Calculated properties

Formula	Space group	Case	Theory	Remark	Result	measured
Bi2MoO6	Cmce	-	DFT-HSE06	-	calculated energy gap 1.0 eV	Bi2MoO6 (Pca21): band gap = 2.7 eV (approximate value)
monoclinic CrNbP3	C2/m	-	r2SCAN+rVV10	-	maximum local moment m_max 1.80 Bohr magnetons; net magnetization 0.00 T; magnitude of the spin polarisation P at the Fermi energy 0.00 %; ferromagnetic stabilization energy relative to the lowest competing magnetic order -30 meV per magnetic atom	-
tetragonal Cu4MgO5	I4/m	-	DFT-r2SCAN	-	net spin moment 0.0 μB/atom	-
orthorhombic LaN5TiZr2	Pnma	-	DFT-r2SCAN	-	theoretical density 6.42 g/cm^3; atomization energy per atom 6.65 eV per atom	-
orthorhombic Au4FP2Y	Cmmm	-	r2SCAN+rVV10	-	enthalpy of formation -0.8 eV per atom	-
monoclinic MgP5PtSc3	P21/m	-	r2SCAN+rVV10	-	enthalpy of formation -1.2 eV per atom	-
cubic Co5Ni16Zr3	P-43m	double counting: fixed, bands: r2scan, kelvin: 600	r2SCAN+DMFT at 600 K with a fixed double counting, paramagnetic	-	band gap of the paramagnetic state from DMFT 0.0 eV; largest PM-state long-lived site magnetic moment along one axis calculated with DMFT 1.45 Bohr magnetons; largest DMFT instantaneous on-site magnetic moment (z component) 1.78 Bohr magnetons	-
monoclinic Ca2CuN3Zn2	C2/m	without spin polarization	DFT-r2SCAN	-	enthalpy of formation -0.5 eV per atom	-
triclinic O5PtZn3	P-1	-	DFT-r2SCAN	-	net spin moment 0.0 μB/atom	-
orthorhombic IrOsTi3	Cmcm	-	DFT-r2SCAN	-	net spin moment 0.0 μB/atom	-
monoclinic B4BaC4Ca	P2/c	-	DFT-r2SCAN	-	enthalpy of formation -0.3 eV per atom	-
orthorhombic BaFe2O4	Cmc21	transition: Néel	r2SCAN+U fit to orders, Monte Carlo	-	antiferromagnetic ordering temperature T_N by total-energy mapping 724 K	Néel temperature = 900 K
monoclinic CrSn4Ti2	C2/m	-	DFT-r2SCAN	-	maximum local moment m_max 3.41 Bohr magnetons; net magnetization 0.00 T; magnitude of the spin polarisation P at the Fermi energy 0.00 %; ferromagnetic stabilization energy relative to the lowest competing magnetic order -196 meV per magnetic atom	-
monoclinic O2Si	C2/m	-	DFT-r2SCAN	-	volume per atom 10 Å^3/atom	O2Si (P3121): volume = 12.58 Å³/atom (diffraction)
LiHf2O3(BO3)	Pc	-	DFT-r2SCAN	-	volume per atom 10 Å^3/atom	-
hexagonal AlC2GaMn4	P-6m2	-	DFT-r2SCAN	-	maximum local moment m_max 2.40 Bohr magnetons; net magnetization 0.00 T; magnitude of the spin polarisation P at the Fermi energy 0.00 %; ferromagnetic stabilization energy relative to the lowest competing magnetic order -26 meV per magnetic atom	-
gamma-FeNaO2	-	(302) face	DFT-r2SCAN	may be polar	γ_surf 1.1 J m-2	-
monoclinic P4Pt3	Cc	-	r2SCAN+rVV10	-	net spin moment 0.0 μB/atom	-
hexagonal Be4FeTi	P-6m2	-	DFT-r2SCAN	-	net spin moment 0.0 μB/atom	-
orthorhombic BCW	Pnma	-	DFT-r2SCAN	-	enthalpy of formation 0.1 eV per atom	-
triclinic Ca2FeNbO6	P1	-	DFT-r2SCAN	-	bulk modulus K 163 GPa	-
monoclinic HfP2Se6	C2	-	r2SCAN+rVV10	-	enthalpy of formation -0.6 eV per atom	-
cubic Be11Cu2Mn3	Pm-3m	-	DFT-r2SCAN	-	theoretical density 4.34 g/cm^3; formation energy with respect to competing phases 156 meV atom⁻¹; atomization energy per atom 3.74 eV per atom; density of states at the Fermi energy 0.28 per eV per atom	-
monoclinic Ag5S3	P21/m	-	r2SCAN+rVV10	-	enthalpy of formation 0.0 eV per atom	-